Simulation summary

Ca<sub>2</sub>Zr<sub>3</sub>O<sub>8</sub> in #12 | HSE06 hybrid DFT | theoretical band-gap energy: 5.4 eV
Pd<sub>3</sub>Au in #139 | HSE06 hybrid DFT | theoretical band-gap energy: 0.0 eV
Cu<sub>2</sub>SiS<sub>3</sub> in #36 | GGA-PBEsol | theoretical band-gap energy: 1.2 eV; vs lab value: Cu2SiS3 (Cc): band gap 2.56 eV (powder)
Zr<sub>2</sub>TaSe<sub>6</sub> in #12 | HSE06+D3(BJ) | theoretical band-gap energy: 0.0 eV
Fe6Pd8CoNi in Cmmm | GGA-PBEsol | theoretical band-gap energy: 0.0 eV
YRuSn<sub>2</sub> in #63 | HSE06 hybrid DFT | theoretical band-gap energy: 0.0 eV
gamma-Sn<sub>3</sub>N<sub>4</sub> | HSE06 hybrid DFT | theoretical band-gap energy: 1.8 eV; vs lab value: band gap 1.55 eV (γ, spinel)
ordered In<sub>0.75</sub>Ga<sub>0.25</sub>Te<sub>0.125</sub>Se<sub>0.875</sub> in #8, 2D form, 2-layer-thick film | HSE06+D3 | theoretical band-gap energy: 1.8 eV
AgCuGeSe<sub>3</sub> (010) in #9, film 18.1 angstroms in thickness | r2SCAN+D3(BJ) | theoretical band-gap energy: 0.3 eV
TlSe-type In<sub>0.5</sub>Ga<sub>0.5</sub>Se (100) in #140, film 8.1 angstroms in thickness | r2SCAN+SOC | theoretical band-gap energy: 0.0 eV
LiCaAs (001) in #62, film 15.7 angstroms in thickness | HSE06 hybrid DFT | theoretical band-gap energy: 1.3 eV
LaGa3Al in I4mm, (100) surface, 11.2 Å film | GGA-PBEsol | theoretical band-gap energy: 0.0 eV
BaCuPS4 in I-4, (100) surface, 16.9 Å film | HSE06 hybrid DFT | theoretical band-gap energy: 3.3 eV
Pd<sub>2</sub>ZnIn<sub>2</sub> in #127 | HSE06 hybrid DFT | theoretical band-gap energy: 0.0 eV
Hf<sub>3</sub>O in #182 | HISS | theoretical band-gap energy: 0.0 eV
Rb<sub>2</sub>CuTaSe<sub>4</sub> (010) in #70, film 17.3 angstroms in thickness | r2SCAN meta-GGA | theoretical band-gap energy: 1.5 eV